First-principles data

Compound; Space group; System; Theory; Remark; Result; experiment
KScPb2O6; Amm2; at 12 GPa; GGA-PBEsol; doubtful: the gap is so narrow that the bands may be crossed or inverted; computed smallest valence-to-conduction band gap at the same k-point 0.989 eV; -
tetragonal Sn2SSe; P4/mmm, No. 123; +1.6% uniaxial strain along [100], other dimensions held; SevenNet-0 (machine-learned potential); -; lowest zone-center optical phonon frequency (negative if imaginary) -125.8 cm⁻¹; -
LiTe2O6; Fd-3m; -; SevenNet-0 (machine-learned potential); -; E_f -1.02 eV atom⁻¹; -
monoclinic GaAl3As3Sb; Cm, No. 8; +3% shear strain between [001] and [010]; LDA; doubtful; electron effective mass 0.31 m_0; -
inverse perovskite Ti3InC; -; -; GGA-PBEsol; -; "calculated density 6.061 g cm⁻³; mean nearest-neighbour distance 2.274 Å; lattice parameter along the a axis 4.200 Å; average of the 2 shortest interatomic distances from the Ti site 2.100 Å"; a = 4.199 Å (perovskite)
thortveitite-type Sc2Si2O7; -; -3% biaxial strain in the (001) plane, other dimensions held; rigid-ion Morse (force field); -; "strain energy per atom 27.37 meV per atom; mean in-plane stress σ_∥ (positive = tensile) -13.58 GPa"; -
Al5P3As2; I-4m2; -0.75% biaxial strain in the (110) plane; HSEsol; -; computed electronic band gap 1.99 eV; -
TaTiCSn; Pmm2; at 10 GPa; r²SCAN; -; "density of states within about 0.2 eV of the Fermi energy 0.489 states/eV per atom; ⟨v_F⟩ 3.860 10⁵ m/s"; -
cubic PdO; F-43m, No. 216; -; r²SCAN; -; atomic volume 14.1 Å³ per atom; PdO (P42/mmc): volume = 12.23 Å³/atom (diffraction)
Ti3N2O3; Cmc21; +2.4% biaxial strain in the (001) plane; GGA-PBE; -; electron effective mass 1.71 m_0; -
trigonal MgZnO2; P3m1, No. 156; -; HSE; -; computed electronic band gap 3.08 eV; Mg0.5Zn0.5O (alloy): band gap = 4.5 eV (film)
L12 MnNi3; Pm-3m; +2% uniaxial strain along [111]; LDA; -; net magnetic moment μ 1.24 μB per atom; unstrained MnNi3 (Pm-3m): saturation moment per atom = 1.015 μB (ordered, annealed 3 weeks at 470 C, extrapolated to infinite field and 0 K, specific magnetization)